PBEsol predicts that Nb11Cu (Immm) has a minimum optical phonon frequency ω_min at the Γ point (imaginary modes negative) of 108.3 cm^-1.
SevenNet-l3i5 (machine-learned potential) predicts that SrCu (R-3m) (-2% [0001] uniaxial strain) has a mean atomic volume of 31.0 Å^3/atom.
PBEsol predicts that TiSiC2 (P-4m2) (at a pressure of 10 GPa) (remark: doubtful: two programs disagree under PBEsol) has a κL,c(300 K) of 34.83 W m⁻¹ K⁻¹.
PBEsol gives Ba2ZrTaO6 (Fm-3m) an incompressibility of 178 GPa.
BLYP gives Bi2O2S (Pnnm) a theoretical Eg of 1.00 eV.
r2SCAN+rVV10 predicts that LaNi2B2C (I4/mmm) has a density of states N(E) averaged over approximately EF ± 0.2 eV of 0.359 states/eV per atom.
PBEsol+D3(BJ)-ATM gives KRbNaInF6 (F-43m) (remark: without LO-TO splitting) an ω_max(Γ) of 523 cm^-1.
LDA predicts that LaNi3Si (P4mm) (remark: doubtful: it includes the strain energy of another functional's geometry) has an E_f of -0.52 eV per atom.
In the lab, unstrained BeO (bromellite (wurtzite type), P63mc) shows a refractive index of 1.719 (at 589 nm). In the lab, unstrained BeO (wurtzite, P63mc) shows an exciton binding energy of 175 meV. HSE06+BSE gives beta-BeO (+4.5% strain along the [100] axis, no transverse cell relaxation) a lowest direct exciton binding energy of 0.709 eV, a lowest bright exciton energy of 8.103 eV and a n(589 nm) with excitonic effects of 1.759.
SCAN+rVV10 predicts that Mg2CdHgSe4 (Pm) (+0.5% (100) biaxial strain) has a theoretical minimum direct energy gap of 1.093 eV.
HSE06 predicts that Cu2GaBS4 (I-4) (+4.5% uniaxial strain along [100]) has a c lattice constant of 9.637 angstrom, a mass density of 4.166 g/cm3, a mean nearest-neighbour distance of 2.087 angstrom, a smallest first-neighbour distance of gallium of 2.290 angstrom, a longest Ga–neighbour distance in the first coordination sphere of 2.298 angstrom and a ⟨ε⊥⟩ of -1.454 %.
r2SCAN+D3(BJ) predicts that Ca3Sb2S4Te2 (R-3m) has a mean atomic volume of 26.1 Å^3/atom.
PBEsol predicts that Bi6WO12 (R-3) has a Debye temperature (elastic) of 250.4 K.
HSE06 gives WSi5C6 (C222) an E_f of 0.12 eV per atom.
MACE-MPA-0 (machine-learned potential) predicts that SrCaTi2O6 (R3) has a CaTiO3–SrTiO3 mixing energy (R-3 endmembers as reference) of 1.007 meV atom⁻¹.
HSE06 gives In4AlP3Sb2 (Imm2) (at a pressure of 6 GPa) a minimum optical phonon frequency ω_min at the Γ point (imaginary modes negative) of 25.59 cm^-1.
r2SCAN+SOC predicts that Si5CGe4 (I-4m2) has a density of states N(E) averaged over approximately EF ± 0.2 eV of 0.028 states/eV per atom.
r2SCAN gives L10 VPt (-2% (001) biaxial strain) a minimum optical phonon frequency ω_min at the Γ point (imaginary modes negative) of 177.1 cm^-1.
PET-OMat-S (machine-learned potential) predicts that NbMoGe2 (Imm2) has a minimum optical phonon frequency ω_min at the Γ point (imaginary modes negative) of 110.0 cm^-1.
rev-vdW-DF2 predicts that MgZn3Si4As8 (P1) (remark: doubtful: it includes the strain energy of another functional's geometry) has an E_f of -0.17 eV per atom.
vdW-DF-cx gives Ge2Sn (P4/nmm) (on the lattice of Ni2Sn) a density of states N(E) averaged over approximately EF ± 0.2 eV of 0.377 states/eV per atom.
r2SCAN predicts that TaTi3C2 (Pm) has a mean distance d_avg of the 3 nearest atoms from the Ta site of 2.155 angstrom.
In the lab, ScVO4 (I41/amd) shows an optical gap of 3.49 eV (77 K, lowest band of the luminescence excitation spectrum). evGW0@PBEsol predicts that zircon-type ScVO4 (I41/amd) has a theoretical Eg of 5.22 eV.
rVV10 predicts that MoVSe4 (P-6m2) has an E_f of -0.62 eV per atom.